compound  space group  system  measured  functional  remark  atomic volume [Å^3/atom]
V₃GeN  Cmcm  -  -  CHGNet 0.3.0 (machine-learned potential)  -  12.0
ordered Sn₀.₆Si₀.₄  R3̄m  -1% equibiaxial strain in (0001)  -  r²SCAN  -  28.3
Ba₂TiSnO₆ (barium titanium tin oxide)  Pmm2  -  -  rigid-ion Morse (force field)  doubtful  13.4
CsYbSe₂ (cesium ytterbium selenide)  P6₃/mmc  -  volume 30.84 Å³/atom (153 K, diffraction)  PET-OMat-S (machine-learned potential)  -  31.9
Nb2Sn  I4/mmm  -  -  LDA  -  18.2
intermetallic Ti₄Mo  R3̄m  -  -  GGA-PBEsol  -  16.2
wurtz-stannite CZSiS  -  -  volume 18.26 Å³/atom (296 K, diffraction)  GGA-PBEsol  -  17.7
Zr₂Nb₂CN  P3m1  -  -  MS1  -  15.1
Ti₂MoGe₆ (titanium molybdenum germanide)  C222  +0.5% equibiaxial strain in (001)  -  r²SCAN+SOC  -  15.6
Cd₃STe₂  Imm2  -3% equibiaxial strain in (001)  -  LDA  -  29.3
yttrium titanium tantalum oxide (YTiTaO₆)  P4₂nm  -  -  PET-OMat-S (machine-learned potential)  -  12.4
Ta₂SnS₂Se₄  P3m1  -  -  r²SCAN+D3(BJ)  -  23.0
Co2Ag2CuIr  C2/m  -  -  GGA-PBEsol  -  13.5
ordered Ga₀.₄In₀.₆N  I4/mmm  -  -  SevenNet-0 (machine-learned potential)  -  12.0
germanium carbide (GeC)  P3m1  -  -  rev-vdW-DF2  -  12.8
Y₄Hf₂As₅P  Cm  ε_[010] = -2.4%, uniaxial  -  r²SCAN  -  22.1